First-principles data

Sr2CrReO6 (space group I4/m) by r2SCAN meta-GGA → magnetic moment 0.10 μ_B/atom; vs lab value: saturation moment per atom 0.086 μB (double perovskite, 4.2 K, at 5 T, 76.7% B-site order)
radium iron molybdenum oxide (Ra2FeMoO6) (space group P-6m2, #187) by r2SCAN meta-GGA → average volume per atom 14.8 Å3/atom
MnZn2 intermetallic (space group Fd-3m, #227), transition: Néel by PBE force theorem → θ_CW (magnetic force theorem) 244 K
K2SnO2F2 (space group I4/mmm, #139) by an optimally tuned hybrid (PBE-based, with a spin-orbit correction) → calculated energy difference ΔE_g between the smallest direct and fundamental band gaps using the optimally tuned (OT) hybrid 1.05 eV
cadmium silicon phosphide (space group I-42d, #122) by DD-r²SCANH with spin-orbit coupling → calculated bandgap 2.06 eV; vs lab value: band gap 2.2 eV
ytterbium zirconium oxide (Yb2Zr3O8) (space group C2/m, #12) by r2SCAN meta-GGA → heat of formation -3.56 eV per atom
BaUHg6 (space group P-6m2) by DFT (PBE) → heat of formation -0.11 eV per atom
Tl2(OH)Cl (space group P2_1/m, #11) by r²SCAN+rVV10 → calculated bandgap 2.30 eV
K2LiYP2 (space group P-4m2) by r²SCANh → magnetic moment 0.00 μ_B/atom
Na5LiBi2 (space group P4/nmm) by r²SCAN+rVV10 → heat of formation -0.51 eV per atom
MgZr2Tl intermetallic (space group P4/mmm, #123) by r2SCAN meta-GGA → average volume per atom 21.9 Å3/atom
Sc2Hf2ZrPt5 (space group Cmcm) by r2SCAN meta-GGA → calculated bandgap 0.00 eV
thallium nickel manganese oxide (Tl2NiMnO6) (space group R-3, #148) by r²SCAN+U → maximum on-site magnetic moment 2.76 μB, spontaneous magnetization 0.53 T
cobalt fluoride (Co3F8) (space group Cmmm, #65) by DFT (HSE06) → energy gap E_g of the HSE06 starting point for one-shot GW 2.06 eV
GdTa3Ge (space group Pmmn) by r2SCAN meta-GGA → incompressibility 130 GPa
barite-type barium selenate by r²SCANh → average volume per atom 15.8 Å3/atom; vs lab value: volume 15.65 Å³/atom (diffraction)
KSrBi (space group F-43m) by DFT (PBE) → density ρ 4.07 g/cm³, energy relative to competing phases 33 meV per atom, cohesive energy per atom 2.31 eV per atom
nickel osmium oxide (Ni3OsO6) (space group R3, #146) by r²SCAN+U → magnetic moment 0.00 μ_B/atom
KSn2Cl5 (space group I4/mcm) by r²SCAN+rVV10 → shear modulus μ 11 GPa, Young's modulus of elasticity 28 GPa
Si4HBr (space group P2/m, #10) by r²SCAN+D4 → calculated difference between the minimum direct gap and the fundamental band gap of the freestanding monolayer 0.00 eV, depth of the highest occupied state below the vacuum level in an isolated layer 5.57 eV, vacuum level offset ΔE_vac between the two sides of an isolated layer 0.00 eV, calculated band gap shift of the free-standing single layer relative to the bulk 0.03 eV, net magnetic moment per unit area of a freestanding monolayer 0 μB per nm²
Li2Ba2TeO6 (space group R-3m, #166) by the Bethe-Salpeter equation (on r²SCAN's bands) → BSE-calculated electron–hole binding energy of the lowest-lying spin-singlet exciton 0.619 eV, E(S_1) − E(T_1) 186.9 meV
HfCr6Be6 (space group Immm) by r2SCAN meta-GGA → average volume per atom 11.6 Å3/atom
(NH4)2ReCl6 (space group Fm-3m, #225) by r²SCAN+rVV10 → maximum on-site magnetic moment 1.81 μB, spontaneous magnetization 0.00 T, energy of the lowest non-ferromagnetic order relative to the ferromagnetic state -17 meV per magnetic atom
NaRuIrO6 (space group P312) by r²SCAN+rVV10 → maximum on-site magnetic moment 1.17 μB, spontaneous magnetization 0.00 T, energy of the lowest non-ferromagnetic order relative to the ferromagnetic state -123 meV per magnetic atom
radium barium tantalum oxide (RaBa3Ta2O9) (space group P3, #143) by TASK → calculated energy difference ΔE_g between the smallest direct and fundamental band gaps in TASK 0.00 eV
manganese zirconium niobium oxide (MnZrNb2O8) (space group P2, #3) by r²SCAN+U → heat of formation -3.09 eV per atom
Li4SiO4 (space group Cm) by the RPA on the volume (on PBEsol's orbitals) → RPA equilibrium volume 9.18 Å3/atom
niobium iron phosphide (NbFeP) (space group Pnma, #62) by DFT (PBE) → incompressibility 250 GPa
Hg2S (space group P3121) by HSE06+D3 → heat of formation -0.12 eV per atom
magnesium nickel phosphide (MgNi2P) (space group Pnma, #62) by r2SCAN meta-GGA → heat of formation -0.58 eV per atom
K5Fe2P4 (space group C2) by r2SCAN meta-GGA → magnetic moment 0.00 μ_B/atom
NbNI (space group R-3m, #166) by r²SCAN+rVV10 → average volume per atom 19.6 Å3/atom